First-principles data

## CoAu₅ [P4/mmm, tetragonal], biaxial ε_∥ = +1.5%, (001) plane
PBEsol results
net magnetic moment μ: 0.3 μB/atom

## Sc₃PtGa₅ [P6̄2m, hexagonal]
MACE-MPA-0 (machine-learned potential) results
average volume per atom: 18 Å3/atom

## B₂NP [Pmn2₁, orthorhombic]
PET-OMAD-S (machine-learned potential) results
arithmetic mean of the Voigt and Reuss shear moduli: 182.5 GPa
polycrystalline Young's modulus (Hill): 429.1 GPa
isotropic Poisson ratio (VRH): 0.176
empirically estimated Vickers hardness: 27.55 GPa
longitudinal acoustic velocity (polycrystalline average): 11.96 km s⁻¹
v_t (polycrystal): 7.500 km s⁻¹

## Cd₃SnSe₂Te₂ [R3m, rhombohedral]
vdW-DF-cx results
average DOS within approximately ±0.2 eV of the Fermi level: 0.164 states/eV per atom

## Y₂Co₂O₅ [P4₂/m, tetragonal]
HSE12s results
maximum site-projected spin moment: 1.038 μB

## Sc₂OS₂ [P4/nmm, tetragonal]
rVV10 results
ΔE_f: -2.5 eV per atom

## Sn₄Si₇C [Pm, monoclinic], biaxial ε_∥ = +1%, (010) plane
r2SCAN results
average volume per atom: 23 Å3/atom

## LuMn₆Se₈ [Fm3̄m, cubic]
PBEsol results
remark: not the ground state
bulk modulus: 41 GPa

## Hf₂TiRuO₈ [C2/m, monoclinic]
r2SCAN results
ΔE_f: -3.0 eV per atom

## Cr₂Co₅Ni [I4/mmm, tetragonal]
HSE06 results
net magnetic moment μ: 2.2 μB/atom

## α-MoB, +2% strain applied along the [001] axis
vdW-DF2 results
average volume per atom: 11 Å3/atom
observed: unstrained MoB (I41/amd): volume 10.23 Å³/atom (diffraction)

## LaYO₃ [Imma, orthorhombic], biaxial ε_∥ = -2%, (100) plane
HSE06 results
average volume per atom: 15 Å3/atom

## Li₂GaMnSe₄ [P2/m, monoclinic]
r2SCAN results
mean distance d_avg of the 6 nearest atoms from the Ga site: 2.595 angstrom

## TiNbAs [P4/nmm, tetragonal]
r2SCAN results
crystallographic density D_x: 7.252 g/cc
mean nearest-neighbor separation: 2.737 angstrom
unit cell dimension a: 3.409 angstrom
unit cell dimension c: 8.502 angstrom
mean distance d_avg of the 10 nearest atoms from the As site: 2.798 angstrom

## C6N6Te3 [P21/m]
r2SCAN+D3(BJ) results
electron band mass: 0.59 m0

## HfWN [P4/nmm]
PET-OMat-S (machine-learned potential) results
remark: without LO-TO splitting
highest phonon wavenumber at q = 0 (without LO–TO splitting): 550 cm-1

## CaIrO₃ [P6₃22, hexagonal]
HSE06 results
average volume per atom: 13 Å3/atom
observed: CaIrO3 (Cmcm): volume 11.34 Å³/atom (diffraction)

## ordered Ta₁.₅Nb₀.₅O₅ [Cm, monoclinic], (001) plane strained biaxially by +1.6%, remaining dimensions unchanged
HSE06 results
mean nearest-neighbor separation: 1.944 angstrom
shortest O nearest-neighbour distance: 1.870 angstrom
first-shell O bond distance (max.): 2.194 angstrom

## Zr3Ta4C7 [R3m], -1.5% biaxial strain in the (0001) plane
r2SCAN results
average DOS within approximately ±0.4 eV of the Fermi level: 0.256 states/eV per atom
E(ε) − E(0): 10.42 meV/atom
mean biaxial stress (tension positive): -9.518 GPa

## Nb₅CoSi₂ [P4̄m2, tetragonal]
r2SCAN results
average DOS within approximately ±0.2 eV of the Fermi level: 0.665 states/eV per atom
arithmetic mean of the Voigt and Reuss shear moduli: 81.12 GPa
polycrystalline Young's modulus (Hill): 213.7 GPa
single-crystal elastic constant C11: 329.6 GPa
single-crystal elastic constant C12: 128.2 GPa
single-crystal elastic constant C13: 111.4 GPa

## YMoN₃ [Ama2, orthorhombic]
LDA results
ΔE_f: -1.2 eV per atom

## CuSnZn2O4 [P2/m]
MACE-MPA-0 (machine-learned potential) results
arithmetic mean of the Voigt and Reuss shear moduli: 44.86 GPa
polycrystalline Young's modulus (Hill): 119.4 GPa
isotropic Poisson ratio (VRH): 0.331
longitudinal acoustic velocity (polycrystalline average): 5.492 km s⁻¹
v_t (polycrystal): 2.759 km s⁻¹
Debye temperature from elastic wave velocities: 389.0 K

## In3Ga3P5As [P3m1]
optB88-vdW results
calculated band-gap energy: 0.5 eV

## N [C2/m, monoclinic], external pressure of 2 GPa
GLLB-SC results
remark: doubtful: the differences between the cells may be largely numerical noise or rounding
hole effective mass (harmonic mean over directions): 4.887 m0

## CrSeBr [C2/m, monoclinic], parallel spins
rVV10 results
maximum site-projected spin moment: 2.844 μB

## willemite-II Si₃N₄
PBEsol results
calculated minimum direct band gap: 4.129 eV
observed: Si3N4 (cubic spinel, Fd-3m): band gap 4.8 eV (powder, soft X-ray absorption and emission spectroscopy)

## Ga5H9 [I4mm], at 0.5 GPa
TASK results
strong optical absorption onset E_onset at 10 μm⁻¹: 3.666 eV
reflectance (589 nm): 11.16 %
index of refraction n for 589 nm light: 2.003
extinction coefficient at 589 nm: 0.000
index of refraction n for 193 nm light: 1.740
extinction coefficient at 193 nm: 0.972

## TaNiCo₄ [F4̄3m, cubic], lattice parameters set to TaIrCo₄ values
BLYP results
net magnetic moment μ: 0.7 μB/atom

## TiFePt₂ [I4/mmm, tetragonal]
optB86b-vdW results
calculated band-gap energy: 0.0 eV

## Sn₂CdS₃ [I4/mmm, tetragonal]
HSE06 results
average DOS within approximately ±0.2 eV of the Fermi level: 0.023 states/eV per atom

## Pt₁₂FeNi₂ [I4/m, tetragonal]
PBEsol results
calculated band-gap energy: 0.0 eV

## Fe₄RhPd₂Ni [P4/mmm, tetragonal]
MACE-MPA-0 (machine-learned potential) results
single-crystal elastic constant C44: 99.01 GPa
isotropic Poisson ratio (VRH): 0.316
longitudinal acoustic velocity (polycrystalline average): 5.292 km s⁻¹
v_t (polycrystal): 2.745 km s⁻¹
Debye temperature from elastic wave velocities: 385.7 K